Calculated properties

Compound	Space group	Case	Theory	Result	experiment
Ir3Zn	P63/mmc	-	r2SCAN meta-GGA	atomic volume 14.1 Å^3/atom	-
Zr₂SbO₂	I4/mmm, tetragonal	-	r2SCAN meta-GGA	bulk modulus B 153 GPa	-
HfTiO4	P21212	-	r2SCAN meta-GGA	shear modulus μ 90 GPa; Young modulus 238 GPa	-
ZnInAsSe	R3m, rhombohedral	-	G0W0 with spin-orbit coupling	calculated band gap 0.99 eV	-
MgGa₂SnAs₄	I-42m, tetragonal	-	HSEsol	calculated band gap 1.14 eV	-
Cd₂ZnS₃	Cmc2₁, orthorhombic	temperature: 300	Boltzmann equation in r²SCAN	isotropic average of the lattice thermal conductivity at 300 K at the r2SCAN level 9.02 W m⁻¹ K⁻¹; smallest principal value of the lattice thermal conductivity tensor at 300 K from the Boltzmann transport equation with r²SCAN 8.44 W m⁻¹ K⁻¹; ratio of maximum to minimum directional lattice thermal conductivity at 300 K from the Boltzmann transport equation with the r2SCAN functional 1.12; mean fractional phonon linewidth at T = 300 K from r²SCAN Boltzmann transport calculations 0.95 %; r2SCAN BTE coherent share of κ_lat at 300 K 0.95 %	-
MgBe₂Se₃	Cc, monoclinic	-	HSE06 hybrid DFT	E_f -1.05 eV atom⁻¹	-
Mn₂InW₃Se₈	Cm, monoclinic	-	HSE06 hybrid DFT	calculated band gap 0.59 eV	-
scheelite-type AgTcO₄	-	-	HSE06 hybrid DFT	atomic volume 14.6 Å^3/atom	volume 13.84 Å³/atom (100 K, diffraction)
Hf₃Sn(30-31) slab	P6₃/mmc, hexagonal	-	r2SCAN meta-GGA	electron work function 4.05 eV	-
ZnScGaO₄	R3m, rhombohedral	-	HSE06 hybrid DFT	calculated min. direct gap 4.21 eV	-
CoRu₃	Pm-3m, cubic	-	r²SCAN+DMFT at 600 K with a fixed double counting	relative change in ρ at one-tenth of the assumed scattering rate 87 %	-
Ba₄GaO	Cmcm, orthorhombic	-	r2SCAN meta-GGA	density 4.76 g cm⁻³; energy above the convex hull of competing phases 109 meV/atom; cohesive energy of the solid 3.29 eV atom⁻¹; density of states at the Fermi energy 0.43 per eV per atom	-
CaAl₂O₄-II	-	temperature: 300	r2SCAN meta-GGA	τ_4ph⁻¹/τ_tot⁻¹ for heat-carrying modes (r2SCAN-BTE, T = 300 K) 11.4 %; cutoff MFP giving half of the total lattice thermal conductivity at 300 K by the BTE with the r2SCAN meta-GGA 16.3 nm	-
Hf₂Nb₂C₃	R-3m, rhombohedral	-	r2SCAN meta-GGA	shear modulus μ 151 GPa; Young modulus 373 GPa	-
Ba₃Ir	Pnma, orthorhombic	-	r2SCAN meta-GGA	density 6.00 g cm⁻³; energy above the convex hull of competing phases 87 meV/atom; cohesive energy of the solid 3.45 eV atom⁻¹; density of states at the Fermi energy 0.80 per eV per atom	-
Ti3SiC2	P63/mmc	-	r2SCAN meta-GGA	atomic volume 12.0 Å^3/atom	volume 12.06 Å³/atom (diffraction)
LiOsF₆	R-3, rhombohedral	-	r2SCAN meta-GGA	maximum local magnetic moment 1.41 Bohr magnetons; magnetization 0.00 T; FM stabilisation energy against the most favourable competing order -2 meV per magnetic atom	-
AgCrF6	P-1	-	r²SCAN+U	frequency of the most intense infrared-active mode 543 cm^-1; IR intensity of the strongest mode 1101 km/mol per formula unit; ΣI_IR/V (all modes) 30.97 km/mol per Å³; relative contribution of the strongest band to the total infrared intensity 34 %; highest Γ-point phonon frequency without LO–TO splitting 640 cm^-1	-
TiGeTe6	C2/m	-	HSE06 hybrid DFT	calculated min. direct gap 0.76 eV	-
Bi₄As₂Se₃	P-3m1, trigonal	-	r2SCAN meta-GGA	bulk modulus B 31 GPa	-
Aurivillius-phase SrBi2Ta2O9	Cmc21	-	MPB, on r²SCAN with the gap of HSE06	minimum center-to-center spacing of two waveguides at a wavelength of 633 nm 896 nm	-
CsRbO₂	P-62m, hexagonal	-	r²SCAN+rVV10	density 4.69 g cm⁻³; energy above the convex hull of competing phases 19 meV/atom; cohesive energy of the solid 2.99 eV atom⁻¹	-
TbNiSb2	P4/nmm	-	Meep, on r²SCAN	image contrast of the mask's dense lines 93.2 %; two-pitch best-focus delta of the mask 8.8 nm	-
brownmillerite Sr₂MnGaO₅	-	-	r2SCAN meta-GGA	net magnetic moment μ 0.00 Bohr magnetons per atom	-
Ca₂BiF(131) slab	Cmcm, orthorhombic	-	r2SCAN meta-GGA	surface energy σ 0.58 J/m2	-
Ti₄WC₅	R-3m, rhombohedral	element: W	a learned potential, harmonic, on a structure that the potential relaxed and DFT didn't	minimum optical mode frequency at Γ from a machine-learning force field (MLFF, imaginary modes negative) 101 cm^-1; highest Γ-point phonon frequency without LO-TO splitting (machine-learning potential) 732 cm^-1; MLIP-predicted frequency of the softest cell-doubling mode (negative for an unstable mode) 58 cm^-1; largest imaginary phonon frequency from a machine-learning potential (given as negative, 0 if none) 0 cm^-1; highest phonon frequency from a machine-learned interatomic potential 742 cm^-1; average phonon frequency from a machine-learning interatomic potential 441 cm^-1	-
Hf3SiO8	C2	-	r2SCAN meta-GGA	calculated min. direct gap 5.33 eV	-
Ruddlesden-Popper SrSm₂Al₂O₇	-	-	r2SCAN meta-GGA	atomic volume 11.4 Å^3/atom	-
YFe2Ge2	I4/mmm	-	revTPSS	E_f -0.53 eV atom⁻¹	-
Pd₅Te₆	C2/m, monoclinic	-	r2SCAN meta-GGA	phonon-limited resistivity at 300 K along the most conductive direction (r2SCAN) 62.74 uOhm cm	-
Zr₂Zn	I4/mmm, tetragonal	-	r2SCAN meta-GGA	bandwidth of hyperbolic dispersion 0.00 eV; C* 1; CIE L* 79; colour coordinate a* 1; CIELAB b* -1; minimum plasma energy over polarizations 3.45 eV	-